## C40 VSi2 (P6222), +1% biaxial strain in the (11-20) plane
r2SCAN results
volume: 12.7 Å³/atom
measured: unstrained VSi2 (P6422): volume = 12.82 Å³/atom (diffraction)

## CsIBr6 (P-1)
LAK results
calculated smallest direct gap: 2.224 eV

## full-Heusler MnCo2Si, +1.6% biaxial strain in the (001) plane
LDA results
volume: 10.6 Å³/atom
measured: unstrained MnCo2Si (Fm-3m): volume = 11.09 Å³/atom (diffraction)

## Sc2YAlN4 (Cmm2)
HSE06 results
volume: 11.6 Å³/atom

## TeSe3O (#1), +4.5% uniaxial strain along [010], other dimensions held
r2SCAN results
remark: doubtful: the cells may differ in a second way, such as a distortion that only some of them made, so their differences needn't come from the stated change
hole mass (harmonic mean over directions): 1.258 m_e
uniaxial stress, positive in tension: 0.683 GPa

## WAs (#62), on the lattice of WP
r2SCAN results
bulk modulus: 331 GPa

## Ca2MnSe3 (#63), spins alternating (001) planes
MGGAC results
largest spin moment on one atom: 4.363 μB

## Pt4Au2Se3S3 (#156)
HSE03 results
density of states within about 0.4 eV of the Fermi level: 0.185 states/eV per atom

## CdSb2 (I4122)
LDA results
density of states within about 0.2 eV of the Fermi level: 0.167 states/eV per atom
shear modulus (Hill average): 15.00 GPa
Young's modulus (Hill average): 40.05 GPa
elastic constant C11: 43.45 GPa
elastic constant C12: 36.39 GPa
elastic constant C13: 35.96 GPa

## N2O (Pnma)
HSE06+D3 results
lattice constant a: 6.098 Å
lattice constant b: 5.770 Å
lattice constant c: 5.476 Å
density: 1.517 g/cm³
mean distance to the nearest neighbour: 1.146 Å
shortest distance from N to its first shell of neighbours: 1.125 Å
measured: N2O (solid, Pa-3): density = 1.605 g/cm³ (78 K)

## ZrTi3Bi2P2 (#156)
PBEsol results
remark: without LO-TO splitting
top optical phonon: 412 cm-1

## LiGaSnSe4 (#5)
vdW-DF-cx results
calculated band gap: 1.49 eV